r2SCAN+rVV10 gives ordered Ga0.25Al0.75As [P-43m] a calculated bandgap energy of 1.5 eV. As measured, Ga0.25Al0.75As (alloy, F-43m) has a band gap of 2.0 eV (300 K, indirect, Schottky barrier photoresponse). r2SCAN predicts that Ti2VC3 [Immm] has a calculated bandgap energy of 0.0 eV. HSE06 gives ordered Ba0.5Ca0.5Te [P6_3/mmc] a calculated bandgap energy of 2.0 eV. r2SCAN gives BaSrSc2Rh4 intermetallic [P4/mmm] a calculated bandgap energy of 0.0 eV. HSE06 predicts that AgZn2GaS4 [I-42m] has a calculated bandgap energy of 2.7 eV. HSE06 predicts that beryllium aluminium oxide (BeAl2O4) [Pmma] has a calculated bandgap energy of 6.7 eV. Experimentally, BeAl2O4 (Pnma) has a band gap of 9.0 eV (single crystal, 300 K, estimate from VUV reflection and luminescence excitation spectra). HSEsol gives KBa11Mn23BP24 [Cm] a calculated bandgap energy of 0.8 eV. HSE06 predicts that calcium monoaluminate (CaAl2O4) [P2_1/m] has a calculated bandgap energy of 5.3 eV. HSE06 predicts that Ca3P2 [C2/m] has a calculated bandgap energy of 2.5 eV. HSE06 gives ZrTi2O6 [Pbcn] a calculated bandgap energy of 4.9 eV. r2SCANh gives RbZr2N3 [P-3m1] a calculated bandgap energy of 2.5 eV. r2SCAN gives the copper tungsten oxide Cu3WO6 [Pa-3] a calculated bandgap energy of 1.1 eV. HSE06 gives the zirconium tantalum oxide ZrTa2O7 [C2/c] a calculated bandgap energy of 4.9 eV. HSE06 gives Hg1 P3 Si21 Zn3 [P-31m] a calculated bandgap energy of 0.8 eV. r2SCAN gives the bismuth zirconium tungsten oxide BiZr7W16O64 [R3] a calculated bandgap energy of 1.2 eV. HSE06 predicts that magnesium ditantalate (MgTa2O6) [Fddd] has a calculated bandgap energy of 4.9 eV. When MgTa2O6 (P42/mnm) is measured, the band gap is 4.28 eV (absorption edge in optical transmission).